First-principles data

formula & space group & system & method & remark & result & observed \\
\hline
NaIn$_4$I$_5$ & R$\bar{3}$m, No. 166 & - & DFT (r2SCAN) & - & C13 14.07 GPa; C33 21.69 GPa; C44 11.83 GPa; ν (Hill average) 0.326; longitudinal wave speed c$_L$ in a polycrystal 2.301 km s⁻¹; polycrystalline transverse sound velocity 1.169 km s⁻¹ & - \\
O & P42/mnm & at 4 GPa & HSE06+D3(BJ) & - & net magnetic moment μ 1.0 μB/atom & - \\
Pd$_5$PbAs & P4/mmm, No. 123 & (001) biaxial strain, ε = -0.8% & AM05 & doubtful & DOS near E$_F$ (about ±0.2 eV) 0.409 states/eV per atom & - \\
BaYPd4 & F-43m & - & DFT (PBEsol) & - & optical reflectivity at a wavelength of 589 nm 53.10 %; index of refraction n for 589 nm light 2.961; extinction coefficient at 589 nm 3.093; index of refraction n for 193 nm light 1.065; extinction coefficient at 193 nm 1.739 & - \\
Cu2ZnGeS2Te2 & C2 & +2.4% biaxial strain in the (001) plane & DFT (r2SCAN) & - & cell volume per atom 23 Å^3/atom & - \\
DyPtSb & I-4m2 & at 6 GPa & DFT (PBEsol) & - & net magnetic moment μ 0.0 μB/atom & - \\
Fe$_5$BPb$_2$ & I4/mcm, No. 140 & - & DFT (PBEsol) & doubtful: it relaxed to a cell whose proportions differ from the given one's by over 8% & lowest zone-center optical phonon frequency (negative if imaginary) -144.9 1/cm & - \\
C$_{22}$H$_{24}$Se$_4$ & P$\bar{1}$, No. 2 & keeping the C$_{22}$H$_{24}$S$_4$ lattice & DFT (LDA) & - & theoretical band gap 1.3 eV & - \\
S & P21/c & at 2 GPa & AK13 & - & orientationally averaged effective hole mass (harmonic average) 1.875 m_e & - \\
WO$_3$ & Pbcn, No. 60 & under uniaxial strain of +3.6% in the [001] direction & hybrid DFT (HSE06) & - & longest W–X distance (X = first-shell neighbor) 2.189 angstrom & - \\
Cr$_3$NbV$_2$N$_6$ & P3m1, No. 156 & - & hybrid DFT (HSE06) & doubtful & largest single-site spin moment (m$_{max}$) 2.742 μB & - \\
AgGaSe$_2$ & P4$_2$/m, No. 84 & - & hybrid DFT (HSE06) & - & theoretical band gap 3.5 eV & AgGaSe2 (I-42d): band gap = 1.76 eV (powder, room-temperature reflectance) \\
W$_2$Si & P$\bar{3}$1m, No. 162 & (0001) biaxial strain, ε = +1% & DFT (PBEsol) & - & DOS near E$_F$ (about ±0.2 eV) 0.414 states/eV per atom; energy difference ΔE with respect to the unstrained lattice 1.360 meV/atom; average in-plane normal stress (+ tensile, − compressive) 1.052 GPa & - \\
CoPt$_2$Pd & P4/mmm, No. 123 & up-up-down-down antiferromagnetic order & DFT (r2SCAN) & - & net magnetic moment μ 0.0 μB/atom & - \\
PtTe$_5$ & Cmmm, No. 65 & - & hybrid DFT (HSE06) & doubtful: it includes the strain energy of another functional's geometry & formation energy from the elements -0.2 eV/atom & - \\
Ag$_3$P$_{11}$ & Cm, No. 8 & (100) biaxial strain, ε = -1% & r²SCANh & - & onset of the high-absorption region (α ≥ 10/μm) 2.390 eV; optical reflectivity at a wavelength of 589 nm 34.41 %; index of refraction n for 589 nm light 3.832; extinction coefficient at 589 nm 0.152; index of refraction n for 193 nm light 1.940; extinction coefficient at 193 nm 2.345 & - \\
Sc$_2$Co$_3$Si & P6$_3$/mmc, No. 194 & - & WC & - & DOS near E$_F$ (about ±0.4 eV) 0.982 states/eV per atom & - \\
Mo$_2$ReSnS$_8$ & Amm2, No. 38 & - & r²SCAN+D3(BJ) & - & DOS near E$_F$ (about ±0.4 eV) 0.276 states/eV per atom & - \\
MnN$_2$Se$_2$ & C2/m, No. 12 & 120° spin-spiral state & DFT (LDA) & doubtful & energy relative to the solution from a ferromagnetic initial guess 5.809 meV per Mn atom & - \\
K$_4$NiPtSe$_4$ & Cm, No. 8 & - & SevenNet-l3i5 (machine-learned potential) & - & compression modulus 28 GPa & - \\
Mg$_2$CdZn$_4$O$_7$ & R3m, No. 160 & under uniaxial strain of -3% in the [0001] direction & DFT (r2SCAN) & - & orientationally averaged effective hole mass (harmonic average) 0.756 m_e; energy difference ΔE with respect to the unstrained lattice 6.438 meV/atom; σ (uniaxial, tension positive) -5.293 GPa & - \\
Mg$_3$CdBeSeTe$_4$ & Cm, No. 8 & - & MACE-MPA-0 (machine-learned potential) & without LO-TO splitting & ω$_{max}$(Γ) 462 1/cm & - \\
SrRhPdO6 & P312 & - & hybrid DFT (HSE06) & doubtful & theoretical band gap 0.7 eV & - \\
UCoSb & F$\bar{4}$3m, No. 216 & - & r²SCAN+SOC & - & DOS near E$_F$ (about ±0.2 eV) 1.633 states/eV per atom; largest single-site spin moment (m$_{max}$) 2.097 μB; maximum absolute m$_{orb}$ over all atomic sites 1.598 μB & - \\
Zn$_6$SSe$_2$Te$_3$ & Pm, No. 6 & +3% (001) biaxial strain, out-of-plane dimension fixed & DFT (PBEsol) & - & orientationally averaged effective hole mass (harmonic average) 0.201 m_e; energy difference ΔE with respect to the unstrained lattice 17.10 meV/atom; average in-plane normal stress (+ tensile, − compressive) 3.646 GPa & - \\
La2STeH2 & P-3m1 & - & PET-MAD-S 1.6+D3(BJ) (machine-learned potential) & - & compression modulus 72 GPa & - \\
YRu$_2$AsP & I4mm, No. 107 & - & LDA+U+SOC & - & DOS near E$_F$ (about ±0.2 eV) 0.395 states/eV per atom & - \\
VPd2 & Immm & - & hybrid DFT (HSE06) & - & cell volume per atom 14 Å^3/atom & volume = 14.18 Å³/atom (diffraction) \\
LuAu$_2$ & P6/mmm, No. 191 & under uniaxial strain of +1.2% in the [0001] direction & hybrid DFT (HSE06) & - & DOS near E$_F$ (about ±0.2 eV) 0.500 states/eV per atom; average v$_F$ 7.052 10⁵ m/s & - \\
NbRuO$_4$ & Cmmm, No. 65 & keeping the NbGeO$_4$ lattice & DFT (r2SCAN) & - & DOS near E$_F$ (about ±0.2 eV) 0.362 states/eV per atom; spin polarisation near the Fermi level -58.87 %; largest single-site spin moment (m$_{max}$) 0.978 μB & - \\
Fe$_4$Ga$_3$Ge & P4/mmm, No. 123 & - & TM & - & net magnetic moment μ 0.2 μB/atom & - \\
Zn$_4$Hg$_2$S$_5$Se & P3m1, No. 156 & - & PET-OMat-S (machine-learned potential) & - & cell volume per atom 23 Å^3/atom & - \\